Calculated properties

312 MAX phase Ti₃C₂Ge, niobium incorporated on the titanium sublattice (Nb_{Ti}) (6-fold site), 1 of 24 replaced | DFT (PBEsol) | unit-cell edge length a: 3.068 Å | lattice parameter c: 17.73 Å | ⟨d⟩ from the doped site to its 6 NNs: 2.203 Å | volume change per atom: 0.430 %
BaSrHfTiO6 in Pmmm | DFT (PBE) | volume per atom: 13.5 Å3/atom
monoclinic SnSi₂Ge₃ in #8 | DFT (PBEsol) | calculated E_gap (HOMO-LUMO): 0.183 eV
NiCo2Ge2 in P3m1, (11-20) surface, 3.8 Å film | DFT (LDA) | E_surf: 1.74 J m⁻²
TiSi, thin (010)-oriented layer, film thickness ~10 Å | SCAN | work function Φ: 3.68 eV
inverse perovskite LiSrH3 in Pm-3m, neutral H vacancy, 40-atom cell | WC | total magnetic moment per cell: 0.999 μB | maximum site-projected spin moment: 0.040 μB
α-quartz SiO₂, (0001)-oriented surface, thickness t = 11.0 Å | HSE06@PBE | VBM depth below vacuum: 9.76 eV [expt.: SiO2 (amorphous): ionisation energy 9.4 eV]
cubic La₃Ga in #221, (111)-oriented surface, thickness t = 11.4 Å | LDA (VWN) | calculated energy band gap: 0.00 eV [expt.: bulk La3Ga (Cu3Au type, Pm-3m): band gap 0 eV (a metal, no gap)]
monoclinic FeTeS in #14, (010)-oriented surface, thickness t = 8.9 Å | BLYP (remark: doubtful) | DOS within ~0.2 eV of EF: 0.647 states/eV per atom
cubic Li₂RhGa in #216, (110)-oriented surface, thickness t = 4.2 Å | DFT (r2SCAN) | work function Φ: 3.42 eV
ilmenite-type MgGeO₃ in #148, (0001)-oriented surface, thickness t = 9.3 Å | HSE06@PBE | calculated energy band gap: 5.34 eV [expt.: bulk MgGeO3 (Pbca): optical gap 5.68 eV (polycrystal, 295 K, diffuse reflectance)]
InGaB2Sb4 in Cm | PET-MAD-S 1.6 (machine-learned potential) | formation energy: 0.26 eV per atom
rhombohedral ordered Mg₀.₅Zn₀.₅GeO₃ in #146 | DFT (PBE) (remark: doubtful) | directionally averaged hole effective mass (harmonic mean): 2.483 m0
monoclinic GeHf₅N₈ in #6 | HSE06@PBE | calculated maximum gap around the Fermi energy: 2.444 eV | calculated E_gap (HOMO-LUMO): 2.444 eV
orthorhombic ordered In₀.₇₅Ga₀.₂₅Sb₀.₂₅As₀.₇₅ in #25, +1% (001) epitaxial strain, {001} in tetragonal indexing | DFT (PBEsol) | calculated E_gap (HOMO-LUMO): 0.000 eV
InGaPAs in R3m, (11-20) surface, 6.2 Å film | HSE06@PBE | VBM depth below vacuum: 5.50 eV
hexagonal Co₂PBr in #187 | MACE-MPA-0 (machine-learned potential) | C11: 112.2 GPa | C12: 43.41 GPa | C13: 33.75 GPa | C33: 89.09 GPa | C44: -12.80 GPa
Ca2Mg2OF6 in Pmmn | DFT (PBEsol) | calculated energy band gap: 4.62 eV
orthorhombic ordered Hf₀.₅Zr₀.₅Si in #26, (010)-oriented surface, thickness t = 5.2 Å | DFT (PBE) | DOS within ~0.2 eV of EF: 0.984 states/eV per atom
β-BaZn₂As₂ in #139, neutral zinc vacancy (V_{Zn}), cell size N_atoms = 25 | DFT (PBEsol) (remark: doubtful) | DOS within ~0.4 eV of EF: 0.288 states/eV per atom
Pt2GeSi in Pmma | optB88-vdW (remark: doubtful: it includes the strain energy of another functional's geometry) | formation energy: -0.33 eV per atom
Ru2GaAl in P4/mmm, neutral Ru vacancy, 32-atom cell, from the pure elements | DFT (PBEsol) | defect formation enthalpy ΔHf: 1.23 eV
2H-SnS2 in P-3m1, sheet, 4 layers | PBE+D3 | cleavage energy: 0.34 J m⁻²
Li4Zn4AsP3 in P-43m | DFT (PBE) (remark: doubtful) | ⟨ε∞⟩: 10.56 | n∞ (orientational average): 3.250